Calculated properties

| crystal | space group | system | functional | remark | calculated band gap [eV] | measured |
|---|---|---|---|---|---|---|
| TiPt$_{2}$S$_{5}$Se | P3m1, No. 156 | - | LAK | - | 0.36 | - |
| MgAgGaSe$_{2}$S | P1, No. 1 | - | DFT-PBEsol | - | 0.50 | - |
| SnGeSiO6 | P312 | -4.5% biaxial strain in the (0001) plane, other dimensions held | DFT-r2SCAN | - | 4.45 | - |
| ScVO$_{2}$Cl$_{2}$ | Pmm2, No. 25 | - | PBEsol+DMFT | - | 1.25 | - |
| MgCd$_{2}$S$_{3}$ | P$\bar{3}$m1, No. 164 | -0.5% biaxial strain in the (0001) plane | r2SCANh | - | 2.00 | - |
| Pb2ZrTiO6 | Cm | -1.5% biaxial strain in the (010) plane | HISS | - | 4.20 | - |
| Cs$_{2}$RbRhF$_{6}$ | R$\bar{3}$, No. 148 | - | HSE12 | - | 5.48 | - |
| ZrPdGe | F$\bar{4}$3m, No. 216 | on the lattice of TiPdGe | DFT-HSE06 | - | 1.03 | - |
| CsMg$_{4}$PAs$_{2}$ | P4/mmm, No. 123 | at 4.5 GPa | r2SCAN+D3(BJ) | - | 1.29 | - |
| Cu$_{3}$Sn | P6$_{3}$/mmc, No. 194 | +2% biaxial strain in the (0001) plane | r2SCAN+SOC | - | 0.00 | unstrained Cu3Sn (Cmcm): band gap = 0 eV (metallic, no gap) |
| GdIr$_{2}$Si$_{2}$ | I4/mmm, No. 139 | -1% biaxial strain in the (001) plane | HSEsol | - | 0.00 | - |
| B2 CoGa | Pm-3m | +3% biaxial strain in the (111) plane | GW (G0W0@PBEsol) | - | 0.00 | - |
| rhombohedral perovskite potassium niobate | - | - | v2-sregTM | - | 2.44 | - |
| CdMnS$_{2}$ | Pmm2, No. 25 | - | evGW@r2SCAN | not the ground state | 1.81 | Mn0.5Cd0.5S (alloy): optical gap = 2.24 eV (powder, direct-gap plot, (αhν)^2, diffuse reflectance Tauc plot) |
| Ru$_{5}$PdSi$_{4}$ | P4/mmm, No. 123 | - | HISS | - | 0.00 | - |
| CsNaS | P4$_{2}$/mmc, No. 131 | - | DFT-HSE06 | - | 2.01 | - |
| Cu$_{2}$HgGeS$_{2}$Te$_{2}$ | Fmm2, No. 42 | -0.8% biaxial strain in the (010) plane | r2SCAN+SOC | - | 0.00 | - |
| Zr2ZnGa | P4/mmm | - | DFT-r2SCAN | - | 0.00 | - |
| GeS$_{2}$ (germanium disulfide) | I$\bar{4}$2d, No. 122 | - | TM | - | 2.57 | GeS2 (phase not stated): band gap = 3.4 eV |
| Ti$_{2}$N$_{2}$O | I4/mmm, No. 139 | - | CAM-B3LYP | - | 4.67 | - |
| Sc$_{2}$GeSe$_{4}$ | Fd$\bar{3}$m, No. 227 | - | DFT-HSE06 | - | 1.32 | - |
| Ca$_{3}$In$_{6}$BiSb$_{2}$ | C2/m, No. 12 | - | DFT-HSE06 | - | 0.00 | - |
| Cs$_{2}$KLaF$_{6}$ | Fm$\bar{3}$m, No. 225 | - | PBE0 | - | 8.76 | - |
| omega-phase titanium | - | -1.5% uniaxial strain along [0001] | DFT (LDA) | - | 0.00 | unstrained Ti (hexagonal): band gap = 0 eV (a metal, no gap) |
| MgCdRh2N2 | P4/mmm | - | DFT-PBEsol | - | 0.00 | - |
| TaNb$_{2}$W$_{3}$ | P4/mmm, No. 123 | - | TPSS | - | 0.00 | - |
| MoN (molybdenum mononitride) | P6$_{3}$/mmc, No. 194 | -1.2% biaxial strain in the (10-10) plane | optB88-vdW | - | 0.00 | unstrained MoN (hexagonal, ordered, P63mc): band gap = 0 eV (a metal, no gap) |
| CaMg$_{5}$As$_{4}$ | P$\bar{3}$m1, No. 164 | - | WC | - | 1.06 | - |
| Cs$_{4}$BaSr$_{3}$Bi$_{4}$ | I$\bar{4}$2m, No. 121 | -0.8% biaxial strain in the (001) plane | DFT-HSE06 | - | 1.21 | - |
| YScIn$_{2}$N$_{4}$ | P4/mmm, No. 123 | +2.4% biaxial strain in the (001) plane | revM11 | doubtful | 5.32 | - |
| InTi$_{2}$C | R3m, No. 160 | on the lattice of MgTi2C | DFT-HSE06 | - | 0.00 | unstrained InTi2C (P63/mmc): band gap = 0 eV (a metal, no gap) |
| NaLi$_{3}$Be$_{2}$TeS$_{3}$ | Cm, No. 8 | - | HISS | - | 4.38 | - |